DFT-PBEsol gives wurtzite zinc selenide (P6₃mc) (ε_biax = -4.5% in the (10-10) plane, all other strains zero) (remark: without LO-TO splitting) a highest Γ-point phonon frequency of 257 cm^-1. Measurements on unstrained ZnSe (zinc blende, F-43m) find a highest zone-centre phonon of 205 cm⁻¹ (powder, 300 K, Raman scattering).
DFT-HSE06 gives As₂CaCu₂La (P-3m1) (remark: doubtful: it includes the strain energy of another functional's geometry) a formation energy from the elements of -1.01 eV atom⁻¹.
MACE-MPA-0+D3(BJ) (machine-learned potential) gives barium pyrophosphate (C2/m) a frequency of the lowest Γ-point optical mode (negative values denote imaginary frequencies) of -64.90 cm^-1.
DFT-r2SCAN predicts that C₄MoSi₂W (P3m1) has a mean atomic volume of 11.5 Å^3/atom.
DFT-PBEsol predicts that B1 yttrium nitride has a mean atomic volume of 14.3 Å^3/atom. As measured, it has a volume of 14.65 Å³/atom (diffraction).
DFT-HSE06 predicts that CdGa4P4Se (R3m) has a calculated minimum vertical band gap of 2.111 eV and a hole effective mass mh* harmonically averaged over directions of 0.254 m_e.
DFT-r2SCAN predicts that AgAlScSn (Pmmm) (keeping the ScAgGaSn lattice) has a mean distance to the closest neighbouring atom of 2.995 angstrom and an average nearest-neighbor distance at the 12-coordinate Al site of 3.020 angstrom.
r2SCAN-L gives Al₅Ni (C2/m) a calculated E_gap of 0.00 eV.